Computed values

- orthorhombic P3 Si2 Zn1 (Imm2): r2SCAN meta-GGA volume per atom 19 Å³ per atom
- orthorhombic As1 K1 S4 Zr3 (Pmma): r2SCAN+rVV10 crystal density 3.86 g/cm3, ΔE vs. competing phases 50 meV atom⁻¹, cohesive energy Ec 5.50 eV per atom, DOS(EF) 0.40 per eV per atom
- orthorhombic Ga5 P3 S1 Se2 (Pmm2): HSE06 hybrid DFT volume per atom 22 Å³ per atom
- cubic Cd6 O8 Pt1 (Fm-3m): HSE06 hybrid DFT E_f -1.0 eV per atom
- orthorhombic Cu2 P5 Si3 (Imm2): r2SCAN meta-GGA crystal density 3.43 g/cm3, ΔE vs. competing phases 17 meV atom⁻¹, cohesive energy Ec 4.12 eV per atom, DOS(EF) 0.18 per eV per atom
- RuBr2F (Immm): optB86b-vdW calculated band-gap energy 0.0 eV
- Hg9O2 (C2/m): r2SCAN+rVV10 net magnetic moment μ 0.0 Bohr magnetons per atom
- 3R-CuRhO2: HSE06 hybrid DFT calculated Eg^dir 3.01 eV
- LiBeF3 (Cc): r2SCAN+rVV10 (remark: without LO-TO splitting) highest optical phonon frequency at Γ 977 cm^-1
- monoclinic Os1 P4 (C2/m): r2SCAN meta-GGA volume per atom 18 Å³ per atom
- cubic Sn3 Y4 (I-43d): r2SCAN meta-GGA E_f -0.9 eV per atom
- monoclinic Br1 Nb1 O2 (P21/m): HSE06+D3 net magnetic moment μ 0.0 Bohr magnetons per atom
- hexagonal H2 La1 Pd1 Sn1 (P63/mmc): r2SCAN+rVV10 maximum Drude plasma frequency 5.38 eV, plasma frequency ratio (largest/intermediate) 1.5
- monoclinic Ag1 I1 (Pc): HSE06 hybrid DFT calculated band-gap energy 2.0 eV [expt.: Ag1 I1 (P63mc): band gap 2.8 eV]
- monoclinic Bi1 O6 Sr2 Ta1 (P21/c): a calculation of effective masses (r2SCAN on HSE06's structure, without spin-orbit coupling) average effective mass of holes with the r²SCAN functional 0.59 mₑ, m*_DOS,e 0.55 mₑ, lightest principal electron mass 0.52 mₑ, electron effective mass in the heaviest direction 0.71 mₑ, vertical energy gap from the conduction band edge to the next band up 0.25 eV, hole density-of-states effective mass 1.01 mₑ
- monoclinic O6 V2 Zn1 (Pm): r2SCAN meta-GGA volume per atom 13 Å³ per atom [expt.: O6 V2 Zn1 (C2): volume 11.07 Å³/atom (diffraction)]
- tetragonal Bi2 Li1 Tl1 (P4/mmm): r2SCAN+rVV10 E_f -0.2 eV per atom
- monoclinic F1 Sb2 Se1 Sr1 (P21/m): r2SCAN meta-GGA solar absorptivity of a planar surface 45 %, localised surface plasmon Q factor (−ε1/ε2) for 633 nm light 0.08, R at 633 nm 55 %, visible light transmission (VLT) at 10 nm film thickness 33 %
- orthorhombic Be2 Se3 Zn1 (Imm2): HSE06 hybrid DFT E_f -0.9 eV per atom
- trigonal C1 Os1 Tc2 (P-3m1): r2SCAN meta-GGA volume per atom 12 Å³ per atom
- Hg(SCN)2 (C2/m): HSE06, on the structure from r2SCAN high-frequency dielectric constant (HSE06) 3.43
- triclinic F5 Hg2 O1 Ta1 (P1): r2SCAN+D4 net magnetic moment μ 0.0 Bohr magnetons per atom
- monoclinic Fe1 Zr3 (C2/m): r2SCAN meta-GGA net magnetic moment μ 0.0 Bohr magnetons per atom
- ThSi2-type YSi2: r2SCAN, from the optical spectrum Drude plasma frequency 5.61 eV